crystal & space group & case & method & remark & result & observed \\
\hline
RuSeF & P3m1, #156 & - & rVV10 & - & volume 16.8 Å³/atom & - \\
wurtzite ZnSe & P63mc & +0.5% uniaxial strain along [11-20] & Stillinger-Weber (force field) & - & energy relative to the unstrained cell 0.132 meV/atom; uniaxial stress, positive in tension 0.379 GPa & - \\
LaTaSbO & P4/nmm, #129 & - & GGA-PBEsol & - & density 9.149 g/cm³; mean distance to the nearest neighbour 2.599 Å; lattice constant a 4.080 Å; lattice constant c 9.978 Å; mean distance from the Sb site to its 4 nearest neighbours 2.833 Å & - \\
Ba$_8$NiPt$_3$ & R-3m, #166 & - & r²SCAN & - & volume 45.4 Å³/atom & - \\
Cu$_2$GeS$_2$Se & Imm2, #44 & +0.5% biaxial strain in the (001) plane & LDA & - & density of states within about 0.2 eV of the Fermi level 0.055 states/eV per atom; energy relative to the unstrained cell 0.295 meV/atom; mean in-plane stress, positive in tension 0.483 GPa & - \\
CdHg$_2$Zn$_2$Se$_5$ & I-4m2, #119 & -2% biaxial strain in the (001) plane & r²SCAN & - & volume 26.1 Å³/atom & - \\
YSc$_2$In$_3$N$_6$ & P-3m1, #164 & - & PET-OMat-S (machine-learned potential) & - & energy of formation -0.80 eV/atom & - \\
AgAlSnS$_4$ & I-4, #82 & - & GGA-PBEsol & - & long-wavelength refractive index (mean over directions) 2.613; birefringence (extraordinary less ordinary index) -0.040 & - \\
Ti3TaGa2N2 & P3m1 & - & HSE & - & elastic constant C33 330.9 GPa; elastic constant C44 134.9 GPa; Poisson's ratio (Hill average) 0.242; longitudinal speed of sound in a polycrystal 6.652 km/s; transverse speed of sound in a polycrystal 3.881 km/s; elastic Debye temperature 545.1 K & - \\
YRh3B2 & P6/mmm & - & HSE & - & energy of formation -0.91 eV/atom & - \\
Pb$_6$ZnSTe$_6$ & R3m, #160 & - & MACE-MPA-0 (machine-learned potential) & without LO-TO splitting & top optical phonon 210 cm-1 & - \\
platinum disulfide & P6$_3$mc, #186 & -0.8% biaxial strain in the (0001) plane & PET-OMAD-S+D3(BJ) (machine-learned potential) & doubtful: it relaxed to a cell whose proportions differ from the given one's by over 8% & energy relative to the unstrained cell 1.416 meV/atom; mean in-plane stress, positive in tension -1.658 GPa & - \\
Ti2MnRu & Fm-3m & - & GGA-PBEsol & - & energy of formation -0.52 eV/atom & - \\
WSSe & R3m, #160 & at 2 GPa & GFN1-xTB (tight binding) & doubtful: it relaxed to a cell whose proportions differ from the given one's by over 8% & theoretical smallest direct gap 2.104 eV & WSSe (alloy, P63/mmc): optical gap = 1.77 eV (1 layer, micro-photoluminescence peak) \\
Ga$_3$AlP$_3$As & Cm, #8 & - & HSE12 & - & theoretical smallest direct gap 2.657 eV & - \\
In$_4$As$_2$NP & Cm, #8 & at 2 GPa & GGA-PBEsol & - & volume 23.2 Å³/atom & - \\